First-principles data

Formula & Space group & experimental value & Functional & Volume [Å³/atom] \\
\hline
filled β-Mn-type Mo$_{3}$Ni$_{2}$N & - & volume = 12.17 Å³/atom (diffraction) & r2SCAN & 12.0 \\
Pb$_{4}$As$_{3}$ & R$\bar{3}$m & - & rev-vdW-DF2 & 28.8 \\
magnesium orthogermanate & Cmc2$_{1}$ & Mg2GeO4 (Fd-3m): volume = 10.01 Å³/atom (diffraction) & r²SCAN0 & 9.2 \\
wurtz-stannite AgCd$_{2}$GaS$_{4}$ & - & volume = 23.30 Å³/atom (293 K, diffraction) & r²SCAN+rVV10 & 23.1 \\